DFT results

Crystal  Symmetry  Functional  Remark  Result  experiment
PbZr(BO3)2  R-3  r2SCAN meta-GGA  -  volume 12 Å³ per atom  -
NaPb2NbO5  P4mm  vdW-DF-cx  -  density 7.12 g/cm³  -
TbCrO3  Pnma  DFT (PBE)  4f levels left out  calculated least direct gap 1.53 eV  band gap = 3.27 eV (powder, UV-Vis diffuse reflectance)
LaZnPO  P4/nmm  HSE06 hybrid DFT  -  calculated least direct gap 1.41 eV  band gap = 1.5 eV (approximate)
NbNiB  Cmcm  DFT (PBE)  -  volume 11 Å³ per atom  volume = 11.41 Å³/atom (diffraction)
Co3As2O6  I-43m  r2SCAN+U  -  energy of formation -1.3 eV per atom  -
KCoCl4  F222  r2SCAN+U  -  energy of formation -1.2 eV per atom  -
ZrBe2Si2  P-3m1  r2SCAN meta-GGA  -  energy of formation -0.3 eV per atom  -
Mn3Rh5Sb2  R-3m  r2SCAN meta-GGA  -  energy of formation -0.5 eV per atom  -
CsFeO3  P63/mmc  r2SCAN+U  -  energy of formation -1.4 eV per atom  -
(NH4)2MnCl6  I4/m  r2SCAN+rVV10  -  net moment 0.0 μB per atom  -
YCo  P63/mmc  r2SCAN meta-GGA  -  volume 20 Å³ per atom  -